With GGA-PBEsol, we obtain for CdSiO3 (P21/c) a calculated least direct gap of 2.67 eV. Experimentally, CdSiO3 (P21/c) has a band gap of 5.1 eV (powder, 10 K, synchrotron UV-VUV luminescence excitation edge). With CAM-B3LYP, we obtain for Tb4GaSbS9 (Aea2, #41) (on the r2SCAN structure) (remark: 4f levels left out) a calculated least direct gap of 5.95 eV. Experiment gives it a band gap of 2.44 eV (orthorhombic).